Calculations on YGaAlN3 (space group Cm) with PET-MAD-S 1.6+D3(BJ) (machine-learned potential) yield a formation energy per atom of -1.4 eV/atom.
Calculations on Ru2Si (space group Pnma) (+2% biaxial strain in the (100) plane) with GGA-PBEsol yield a cell volume per atom of 13 Å^3/atom.
Calculations on In2GaN3 (space group Imm2) with MACE-MPA-0 (machine-learned potential) yield a formation energy per atom of -0.1 eV/atom.
Measurements on GeO2 (P42/mnm) find a band gap of 4.6 eV (rutile, single crystal, spectroscopic ellipsometry). Calculations on rutile germanium dioxide (space group P4_2/mnm) with SCAN yield a theoretical E_g of 2.2 eV.
Calculations on BaSr2MgGe2O8 (space group P-3m1) (on the lattice of BaSr2MgSi2O8) with HSE06@PBE yield a theoretical direct band gap of 5.769 eV.
With non-SCC DFTB+LJ (tight binding), we obtain for a 2D slab of molybdenum disulfide (-1% biaxial strain in its plane) a strain energy of 5.646 meV/atom and an average in-plane stress (tensile positive) of -2.806 N/m.
Calculations on K2Na3Cl5 (space group I4/mmm) with GGA-PBEsol yield a cell volume per atom of 26 Å^3/atom.
Calculations on SnSi3 (space group P-4m2) with GFN1-xTB (tight binding) yield a cell volume per atom of 24 Å^3/atom.
Calculations on GeSiC2 (space group P-4m2) with GGA-PBE yield a hole eff. mass (directional harmonic avg.) of 0.408 m0.
With GGA-PBEsol, we obtain for a 2D slab of ScGe2SbS5 (-1% biaxial strain in its plane) a theoretical E_g of 0.9 eV.
In the lab, ZnS (P63mc) shows a shear modulus of 33.3 GPa (single crystal), a Young's modulus of 87.3 GPa (single crystal), a C11 of 131.2 GPa, a C12 of 59 GPa (single crystal, ultrasonic), a C13 of 50.9 GPa and a C33 of 140.8 GPa. With PET-OMat-S (machine-learned potential), we obtain for wurtzite zinc sulfide a shear modulus (VRH average) of 34.83 GPa, a VRH-averaged elastic modulus E of 90.17 GPa, an elastic constant C11 of 122.9 GPa, an elastic constant C12 of 54.39 GPa, an elastic constant C13 of 41.34 GPa and an elastic constant C33 of 138.3 GPa.
Calculations on Ga2AlAsSb2 (space group P3m1) with PET-OMat-S (machine-learned potential) yield a minimum optical phonon frequency ω_min at the Γ point (imaginary modes negative) of 40.63 cm^-1.